Calculated properties

PET-MAD-S 1.6+D3(BJ) (machine-learned potential) run on tetragonal PtO finished: volume = 12.6 Å³ per atom [experiment: volume 12.34 Å³/atom (diffraction)]
DFT (PBE) run on CdZn3Se4 [P3m1] finished: volume = 25.8 Å³ per atom
DFT (PBE) run on MnCoFe6 [Pmm2], at 4 GPa finished: volume = 10.1 Å³ per atom
DFT (PBE) run on Ti2Cr2AlN3 [No. 186], -3% biaxial strain in the (0001) plane finished: volume = 10.4 Å³ per atom
DFT (PBE) run on TiWRu2 [No. 123], -4.5% biaxial strain in the (001) plane finished: volume = 14.3 Å³ per atom
SevenNet-l3i5 (machine-learned potential) run on Cd2SO4 [No. 13] (remark: doubtful: it relaxed to a cell whose proportions differ from the given one's by over 8%) finished: volume = 18.4 Å³ per atom
DFT (PBE) run on B2 MgAg [No. 221] finished: volume = 18.5 Å³ per atom [experiment: volume 18.16 Å³/atom (diffraction)]
DFT-LDA run on Cd2ZnS3 [I-4m2], +1% uniaxial strain along [100] finished: volume = 21.9 Å³ per atom
PET-OMat-S (machine-learned potential) run on Cd3Hg2Se5 [No. 119], -2.4% biaxial strain in the (110) plane finished: volume = 29.8 Å³ per atom
DFT-LDA run on BN [No. 187], -0.5% uniaxial strain along [11-20] finished: volume = 8.4 Å³ per atom [experiment: unstrained BN (F-43m): volume 5.91 Å³/atom (diffraction)]
DFT (PBEsol) run on SnGe6Si [No. 156], +1.5% uniaxial strain along [0001] finished: volume = 24.0 Å³ per atom
PET-OMAD-S (machine-learned potential) run on AgPd2AuIn2 [No. 156], +0.8% biaxial strain in the (11-20) plane finished: volume = 17.1 Å³ per atom
DFT-LDA run on Li2LuCl5 [No. 87], -2.25% uniaxial strain along [110] finished: volume = 21.1 Å³ per atom
DFT (PBEsol) run on Ni3ISn2N [R3m], -0.5% uniaxial strain along [1-100] finished: volume = 17.0 Å³ per atom
PET-MAD-S 1.6 (machine-learned potential) run on Cd3MgSe3Te [P3m1], +0.5% uniaxial strain along [11-20] finished: volume = 29.9 Å³ per atom
r2SCAN meta-GGA run on WC [No. 186] finished: volume = 12.6 Å³ per atom [experiment: WC (P-6m2): volume 10.32 Å³/atom (diffraction)]
PET-OMAD-S (machine-learned potential) run on orthorhombic perovskite BaZrS3, +1% biaxial strain in the (100) plane finished: volume = 23.9 Å³ per atom
DFT (PBE) run on ScYO3 [No. 167], at 2.5 GPa finished: volume = 14.0 Å³ per atom
DFT (PBE) run on HfTiSi4 [No. 38], -0.75% uniaxial strain along [100] finished: volume = 15.3 Å³ per atom
PET-MAD-S 1.6 (machine-learned potential) run on Ti3W3Al2C4 [No. 164] finished: volume = 12.4 Å³ per atom
WC run on zincblende CdTe, -0.5% uniaxial strain along [111] finished: volume = 34.4 Å³ per atom [experiment: unstrained CdTe (F-43m): volume 34.01 Å³/atom (diffraction)]
PET-MAD-S 1.6 (machine-learned potential) run on HfMgZn4 [No. 51], -0.75% biaxial strain in the (001) plane finished: volume = 15.9 Å³ per atom
DFT (PBE) run on Pb2CGe [No. 156] finished: volume = 26.0 Å³ per atom
Stillinger-Weber (force field) run on Cd5HgS6 [No. 156] finished: volume = 24.9 Å³ per atom
PET-OMat-S (machine-learned potential) run on Au2AgInSn4 [No. 10] finished: volume = 25.8 Å³ per atom
DFT (PBEsol) run on Pb2ZrSnO6 [No. 38], -0.75% biaxial strain in the (100) plane finished: volume = 13.9 Å³ per atom
MACE-MPA-0 (machine-learned potential) run on cubic perovskite PbSnO3 [No. 221], at 2.5 GPa finished: volume = 13.8 Å³ per atom [experiment: PbSnO3 (Fd-3m) at ambient pressure: volume 15.39 Å³/atom (diffraction)]
Stillinger-Weber (force field) run on HgCd3S3Te [No. 8] finished: volume = 26.9 Å³ per atom
PET-OMAD-S (machine-learned potential) run on YSc2N3 [No. 164] finished: volume = 12.2 Å³ per atom
DFT (PBEsol) run on TaV6N7 [No. 148] finished: volume = 8.9 Å³ per atom
PBE+D4 run on Al2SeS [P-6m2] finished: volume = 22.9 Å³ per atom
vdW-DF-cx run on Hf5ZrN6 [No. 10] finished: volume = 11.6 Å³ per atom